ZrSiO4 in I41md / TPSS / computed minimum direct energy gap 3.181 eV
In2AlP2Sb in Imm2 / LDA / computed minimum direct energy gap 0.152 eV
Na3As in Fm-3m, -1.5% uniaxial strain along [110], other dimensions held / HSE06@PBE / computed minimum direct energy gap 0.892 eV
B1 calcium selenide / GW (G0W0 from PBE) / computed minimum direct energy gap 4.419 eV [measured: smallest direct gap 4.9 eV (NaCl type, single crystal, 2 K, direct gap at X point)]
monoclinic Mo4S5Se3 in Pm, -2.4% (001) biaxial strain / PBE+D3(BJ) / computed minimum direct energy gap 1.050 eV
trigonal MoW3S7Se in P3m1, +2% (0001) biaxial strain / HSE06@PBE / computed minimum direct energy gap 1.339 eV
orthorhombic BST50 (BaSrTi2O6) in Amm2 / HSE06 / computed minimum direct energy gap 3.793 eV [measured: BaSrTi2O6 (alloy, Pm-3m): smallest direct gap 3.96 eV (film, optical transmittance)]
cubic InAgRb2Br6 in Fm-3m / PBE+D4 (remark: doubtful: the gap is so narrow that the bands may be crossed or inverted) / computed minimum direct energy gap 0.051 eV
norsethite MgBaC2O6 in R-3m, +2.25% (10-10) biaxial strain / HSE06@PBE / computed minimum direct energy gap 6.220 eV
rhombohedral GaScMgO4 in R3m, uniaxial strain ∥ [0001]: +0.5% / mBJ / computed minimum direct energy gap 5.413 eV
3C-silicon carbide / PBE / computed minimum direct energy gap 4.527 eV [measured: smallest direct gap 6.0 eV (3C, 298 K)]
tetragonal Ge9Si in I-4m2 / r2SCAN+rVV10 / computed minimum direct energy gap 0.582 eV
cubic germanium monotelluride / HSE06 / computed minimum direct energy gap 0.290 eV
orthorhombic sodium niobium oxide (NaNbO3) in Amm2, uniaxial strain ∥ [010]: -3% / HSE06@PBE / computed minimum direct energy gap 4.747 eV [measured: unstrained NaNbO3 (Pbcm): smallest direct gap 4.45 eV (295 K, spectroscopic ellipsometry)]
Li3SbO4 in I4/mmm, +1.6% biaxial strain in the (001) plane / vdW-DF-cx / computed minimum direct energy gap 1.604 eV
rhombohedral hafnium nitride iodide (HfNI) in R-3m / HSE06 / computed minimum direct energy gap 3.025 eV
fluorite-type magnesium fluoride / PBE / computed minimum direct energy gap 6.843 eV [measured: MgF2 (P42/mnm): optical gap 11.8 eV (single crystal)]
hexagonal In2ZnSiO6 in P-6m2 / HSEsol / computed minimum direct energy gap 0.527 eV
vacancy-ordered double perovskite cesium chloroplatinate, +1.5% (001) biaxial strain / GW (G0W0 from PBE) / computed minimum direct energy gap 4.397 eV [measured: unstrained Cs2PtCl6 (Fm-3m): optical gap 2.16 eV (powder)]
HfSSe, two-dimensional crystal / WC / computed minimum direct energy gap 1.533 eV
orthorhombic Ti2HfBa3O9 in Amm2, uniaxial strain ∥ [001]: +2.4%, transverse dimensions constant / PBEsol / computed minimum direct energy gap 2.922 eV
hexagonal Ta2Ba4O9 in P63/m, -2.4% (0001) biaxial strain / HSEsol / computed minimum direct energy gap 5.597 eV
PtSnZr2S8, two-dimensional crystal, cell parameters taken from Zr2SnPtSe8 / PBE / computed minimum direct energy gap 0.906 eV
orthorhombic silver copper sulfide (AgCuS) in Cmcm, -3.6% biaxial strain in (010), no Poisson relaxation / HSE06 (remark: doubtful: the step to a band edge, which was taken from another method's bands, may not hold here) / computed minimum direct energy gap 0.798 eV [measured: unstrained AgCuS (room-temperature orthorhombic (beta), Cmc21): band gap 0.9 eV (optical diffuse reflectance)]
BiFe2AlO6 in R3 / PBE (remark: doubtful) / computed minimum direct energy gap 0.751 eV
TlI in Cmcm / rev-vdW-DF2 / computed minimum direct energy gap 1.993 eV [measured: band gap 2.8 eV]
monoclinic SnGe13 in Cm, -2% (010) biaxial strain / PBE0 / computed minimum direct energy gap 0.769 eV
orthorhombic HfZrSr2O6 in Amm2, under 4 GPa pressure / HSE06@PBE / computed minimum direct energy gap 5.737 eV
monoclinic Li3NaH8N4 in C2, under 1.5 GPa pressure / HSE06 / computed minimum direct energy gap 4.585 eV
ScAlO3 in R32, -2% uniaxial strain along [0001] / GLLB-SC / computed minimum direct energy gap 7.609 eV
cubic PtKCsF6 in F-43m, uniaxial strain ∥ [111]: +3%, transverse dimensions constant / B3LYP / computed minimum direct energy gap 5.123 eV
Ge4S2TeSe in Pm / rVV10 / computed minimum direct energy gap 0.778 eV